DFT results

GeH3BCl5NSi (space group P21/m, No. 11)
functional: rVV10
average volume per atom: 19 Å³/atom

In2Ga5P5Sb2 (space group R3m)
functional: DFT-r2SCAN
average volume per atom: 24 Å³/atom

ordered Zr6Al0.5Ga0.5O (space group R-3, No. 148), +0.5% biaxial strain in the (0001) plane
functional: DFT-PBEsol
average volume per atom: 19 Å³/atom

TaCu (space group Pm-3m, No. 221)
functional: PET-MAD-S 1.6 (machine-learned potential)
average volume per atom: 15 Å³/atom

C6H6 (space group Pbca), +1.5% biaxial strain in the (010) plane
functional: r2SCAN+rVV10
average volume per atom: 9 Å³/atom
experiment: unstrained C6H6 (Pbca): volume = 10.30 Å³/atom (150 K, diffraction)

Nb4Ga2BC (space group P312, No. 149)
functional: DFT-r2SCAN
average volume per atom: 15 Å³/atom

SrSO3 (space group P21/m, No. 11)
functional: DFT-PBEsol
average volume per atom: 14 Å³/atom

Ba2CaRuSe6 (space group I4/m, No. 87), +1.2% biaxial strain in the (001) plane
functional: SevenNet-0 (machine-learned potential)
average volume per atom: 29 Å³/atom

Co2Pd3Fe (space group Pmm2), -0.5% uniaxial strain along [001]
functional: DFT-PBEsol
average volume per atom: 13 Å³/atom

ordered BaTe0.5Se0.5 (space group P4/mmm, No. 123)
functional: DFT (LDA)
average volume per atom: 32 Å³/atom

DyPd5Ge2 (space group Immm, No. 71)
functional: DFT-PBEsol
average volume per atom: 17 Å³/atom

C15 YNi2
functional: DFT (LDA)
average volume per atom: 14 Å³/atom
experiment: volume = 15.43 Å³/atom (diffraction)